Calculations on orthorhombic In16OsMo7O48 (space group Cmmm, #65) with r²SCANh yield a max. atomic moment of 0.91 Bohr magnetons and a net magnetization of 0.03 T.
Calculations on rhombohedral MgVO2 (space group R-3m, #166) with HSEsol yield a max. atomic moment of 2.12 Bohr magnetons, a net magnetization of 0.00 T and a ferromagnetic stabilization energy relative to the lowest competing magnetic order of -307 meV per magnetic atom.
Calculations on Mn2Si (space group P63/mmc) with r2SCAN yield a max. atomic moment of 3.23 Bohr magnetons, a net magnetization of 1.86 T, an absolute spin polarisation at the Fermi level of 34 % and a ferromagnetic stabilization energy relative to the lowest competing magnetic order of 35.9 meV per magnetic atom.
Calculations on monoclinic LiNi8Ga3O16 (space group Pm, #6) with r²SCAN+U yield a max. atomic moment of 1.79 Bohr magnetons, a net magnetization of 0.26 T, an absolute spin polarisation at the Fermi level of 100 % and a ferromagnetic stabilization energy relative to the lowest competing magnetic order of -34 meV per magnetic atom.
Calculations on VW11O33 (space group P1) with r2SCAN (remark: the magnetic order is undecided) yield a max. atomic moment of 0.66 Bohr magnetons, a net magnetization of 0.01 T, an absolute spin polarisation at the Fermi level of 19 % and a ferromagnetic stabilization energy relative to the lowest competing magnetic order of 5 meV per magnetic atom.
With r²SCAN+U+rVV10, we obtain for triclinic Fe15O16 (space group P-1, #2) a max. atomic moment of 3.62 Bohr magnetons, a net magnetization of 0.00 T and a ferromagnetic stabilization energy relative to the lowest competing magnetic order of -77 meV per magnetic atom.
Experimentally, FePO4 (Pnma) has an ordered moment of 4.15 μB (for Fe, at 2 K, by neutron diffraction, on a powder). With HSE06, we obtain for alpha-FePO4 (space group P3121) a max. atomic moment of 3.88 Bohr magnetons, a net magnetization of 0.00 T and a ferromagnetic stabilization energy relative to the lowest competing magnetic order of -15 meV per magnetic atom.
Calculations on Ta14S29 (space group P1) with r²SCAN+rVV10 (remark: the magnetic order is undecided) yield a max. atomic moment of 0.30 Bohr magnetons, a net magnetization of 0.01 T, an absolute spin polarisation at the Fermi level of 4 % and a ferromagnetic stabilization energy relative to the lowest competing magnetic order of -6 meV per magnetic atom.
With r2SCAN, we obtain for trigonal Rh3Pt8Ge (space group P-3m1, #164) (remark: the magnetic order is undecided) a max. atomic moment of 0.43 Bohr magnetons, a net magnetization of 0.18 T, an absolute spin polarisation at the Fermi level of 11 % and a ferromagnetic stabilization energy relative to the lowest competing magnetic order of 2 meV per magnetic atom.
With r2SCAN, we obtain for orthorhombic Fe2NiSi3 (space group Cmmm, #65) a max. atomic moment of 0.98 Bohr magnetons, a net magnetization of 0.35 T, an absolute spin polarisation at the Fermi level of 48 % and a ferromagnetic stabilization energy relative to the lowest competing magnetic order of 17 meV per magnetic atom.
With r2SCAN, we obtain for triclinic K3SrCaY3Mn4O16 (space group P-1, #2) (remark: the magnetic order is undecided) a max. atomic moment of 2.40 Bohr magnetons, a net magnetization of 0.40 T and a ferromagnetic stabilization energy relative to the lowest competing magnetic order of 0.0 meV per magnetic atom.
With r²SCAN+U+rVV10, we obtain for monoclinic NiMo2O7 (space group P2/c, #13) a max. atomic moment of 1.66 Bohr magnetons, a net magnetization of 0.00 T and a ferromagnetic stabilization energy relative to the lowest competing magnetic order of -10.6 meV per magnetic atom.